Calculations on TiZrP2O (#12) with r2SCAN+D3(BJ) yield a density of states within about 0.2 eV of the Fermi energy of 0.171 states/eV per atom. With LDA (VWN), we obtain for InZrHf2 (#123) a density of states within about 0.2 eV of the Fermi energy of 0.884 states/eV per atom and a mean Fermi velocity ⟨v_F⟩ of 3.435 10⁵ m/s. With optPBE-vdW, we obtain for RuHf2Zr (#99) a density of states within about 0.2 eV of the Fermi energy of 1.079 states/eV per atom and a mean Fermi velocity ⟨v_F⟩ of 3.455 10⁵ m/s. Calculations on Ag2Cu (P63/mmc) with TPSS yield a density of states within about 0.2 eV of the Fermi energy of 0.276 states/eV per atom. With r2SCAN+D3(BJ), we obtain for InB2P3 (#156) a density of states within about 0.2 eV of the Fermi energy of 0.197 states/eV per atom. With PBEsol, we obtain for Mo (-0.5% uniaxial strain along [110]) a density of states within about 0.2 eV of the Fermi energy of 0.616 states/eV per atom, a mean Fermi velocity ⟨v_F⟩ of 8.043 10⁵ m/s, a Drude ħω_p (rms average over x, y and z) of 8.841 eV, an orientationally averaged ρλ figure of merit of 5.876 10⁻¹⁶ Ω m², a strain energy of 0.418 meV/atom and a uniaxial normal stress (compression negative) of -1.652 GPa. Measurements on Mo (Im-3m) find a product of resistivity and mean free path of 7.7 10⁻¹⁶ Ω m² (film, 295 K, by Fuchs' model, Fuchs-Sondheimer fit of resistivity against thickness). Measurements on unstrained Mo (Im-3m) find a plasma energy of 7.46 eV (Drude fit by eye to infrared optical constants). With OFR2, we obtain for GaPdIr2 (#123) (on the lattice of Ir2NiGa) a density of states within about 0.2 eV of the Fermi energy of 0.657 states/eV per atom and a mean Fermi velocity ⟨v_F⟩ of 4.086 10⁵ m/s. Calculations on NbRuCu2 (P4/mmm) (on the lattice of NbRuIr2) with SCAN yield a density of states within about 0.2 eV of the Fermi energy of 0.626 states/eV per atom and a mean Fermi velocity ⟨v_F⟩ of 3.713 10⁵ m/s. Calculations on FeB-type LaSi (Pnma) with PBEsol+SOC yield a density of states within about 0.2 eV of the Fermi energy of 0.897 states/eV per atom. With r2SCAN, we obtain for FePdOTe (#129) (remark: doubtful: it relaxed to a cell whose proportions differ from the given one's by over 8%) a density of states within about 0.2 eV of the Fermi energy of 0.436 states/eV per atom, a spin polarization ratio near the Fermi energy of -27.84 % and a largest local magnetic moment (spin contribution) of 3.807 Bohr magnetons. With mBEEF, we obtain for Zn4SrSi3 (#123) (on the lattice of CaZn4Si3) a density of states within about 0.2 eV of the Fermi energy of 0.182 states/eV per atom. Calculations on ZnCuTiMg (#216) with OFR2 yield a density of states within about 0.2 eV of the Fermi energy of 0.514 states/eV per atom and a mean Fermi velocity ⟨v_F⟩ of 4.244 10⁵ m/s.